Computed values

Within r2SCAN+rVV10, Hg2BeTe3 [Cc] is found to have a volume of 29.9 Å^3/atom.

CaGe4O9 [C2] was studied in r2SCANh, where its heat of formation equals -2.07 eV atom⁻¹.

Fe₆Ti₄O₁₅ [#2] was studied in r2SCAN+U, where its total magnetic moment per atom equals 0.00 μ_B/atom.

Cs₂SnAs₂ [#72] was studied in r2SCANh, where its volume equals 40.3 Å^3/atom. Measurements on it find a volume of 39.40 Å³/atom (diffraction).

Within DFT-r2SCAN, CaAgIn₄ [#63] is found to have an elastic shear modulus of 20 GPa and an elastic modulus (E) of 54 GPa.

GdNbRu2 [P4/mmm] was studied in DFT-r2SCAN, where its heat of formation equals -0.31 eV atom⁻¹.

Within DFT-r2SCAN, TlAgTe₃ [#15] is found to have a theoretical density of 6.91 g cm⁻³, a ΔE vs. competing phases of 37 meV atom⁻¹ and an energy of cohesion of 2.47 eV atom⁻¹.

Within DFT-r2SCAN, La₄AgTe₃ [#221] is found to have a bulk modulus B of 55 GPa.